First-principles data

* tetragonal CaRuO4 (I41/a), +0.5% (001) biaxial strain: r2SCAN total magnetic moment per atom 0.0 μB per atom
* tetragonal NaIn3P2Se2 (P-4m2): PBEsol atomic volume 28 Å³ per atom
* rhombohedral FrFeF6 (R-3): SCAN+rVV10 total magnetic moment per atom 0.4 μB per atom
* monoclinic Li2GeO3 (lithium metagermanate) (Cc): r2SCAN avg. 1NN shell distance (Li site) 1.923 Å
* cubic VCoSi (F-43m), +0.8% (001) biaxial strain: PBEsol (remark: without LO-TO splitting) highest Γ-point phonon frequency 373 cm⁻¹
* CuPS3 (P42/mnm), +2.4% uniaxial strain along [001]: PBEsol atomic volume 20 Å³ per atom
* monoclinic IrN2 (iridium pernitride) (P21/c): B3LYP+SOC atomic volume 9 Å³ per atom
* tetragonal Sr2Li2CoO2S2 (I4/mmm), [001] axis strained uniaxially by -0.75%: PBEsol average strain perpendicular to the loading direction 0.172 %
* rhombohedral Hg5Se4Te (R3m): SevenNet-0 (machine-learned potential) Voigt–Reuss–Hill shear modulus 8.41 GPa, Young's modulus E in the Hill approximation 23.58 GPa, elastic constant C11 52.74 GPa, elastic constant C12 33.74 GPa, elastic constant C13 31.77 GPa, elastic constant C33 57.62 GPa
* monoclinic SbVO4 (C2): AK13 orientationally averaged electronic relative permittivity εr,∞ 4.058, polarization-averaged long-wavelength refractive index 2.014
* tetragonal Rh6CuNiAl4 (I4/mmm): MACE-MPA-0 (machine-learned potential) (remark: doubtful: the cell and its end members may not have kept one structure) ΔE_mix vs. P4/mmm Rh3CuAl2 and P4/mmm Rh3NiAl2 3.537 meV/atom
* CaYIr4 (F-43m), +1% biaxial strain in the (001) plane: r2SCAN density of states N(E) averaged over approximately EF ± 0.2 eV 0.860 states/eV per atom, energy difference ΔE with respect to the unstrained lattice 2.764 meV/atom, half-trace of the in-plane stress tensor (compression negative) 2.488 GPa
* tetragonal Au2AgSn (P4/mmm): r2SCAN (ρλ)_ab 12.27 10⁻¹⁶ Ω m², bulk resistivity × MFP, c direction 11.68 10⁻¹⁶ Ω m²
* orthorhombic Ba2YAlO5 (Imma): LDA conduction-band effective mass 0.54 m_e
* orthorhombic Ti6Nb2VZn3 (Cmmm): PBEsol (remark: without LO-TO splitting) highest Γ-point phonon frequency 258 cm⁻¹
* infinite-layer CaCuO2, [100] axis strained uniaxially by +1%: HSE06 lowest zone-center optical phonon frequency (negative if imaginary) 157.8 cm⁻¹
* tetragonal TiMoCu (P4/nmm): PBEsol (ρλ)_ab 9.861 10⁻¹⁶ Ω m², bulk resistivity × MFP, c direction 15.13 10⁻¹⁶ Ω m², Poisson's ratio νH in the Hill approximation 0.302, longitudinal sound speed in the polycrystalline material 6.113 km/s, vt (polycrystal) 3.257 km/s, θD from the mean sound velocity 447.5 K
* AgReO4 (I-4): r2SCAN atomic volume 28 Å³ per atom; vs expt.: AgReO4 (I41/a): volume = 14.18 Å³/atom (297 K, diffraction)
* trigonal HfSn2O6 (P-31m), [0001] axis strained uniaxially by -1.2%: HSE06 atomic volume 12 Å³ per atom
* monoclinic Y2Se3 (yttrium(III) selenide) (C2/m): r2SCAN calculated smallest direct gap 2.087 eV
* orthorhombic Co4AlIn2Ge (Pmmm), (001)-plane biaxial strain: +4.5%, cell clamped out of plane: optB88-vdW total magnetic moment per atom 0.3 μB per atom
* rock-salt magnesium selenide (Fm-3m), [001] axis strained by +3.6%, remaining dimensions unchanged: HSE06 calculated E_gap 2.4 eV; vs expt.: unstrained MgSe (zinc blende, F-43m): band gap = 4.05 eV (300 K)
* orthorhombic MgLaScCd (Imm2): r2SCAN density of states N(E) averaged over approximately EF ± 0.4 eV 1.000 states/eV per atom, ω_max(Γ) of the simulation cell 214.2 cm⁻¹
* tetragonal Zr5TiSn2 (I4/mmm): PET-OMat-S (machine-learned potential) (remark: without LO-TO splitting) highest Γ-point phonon frequency 200 cm⁻¹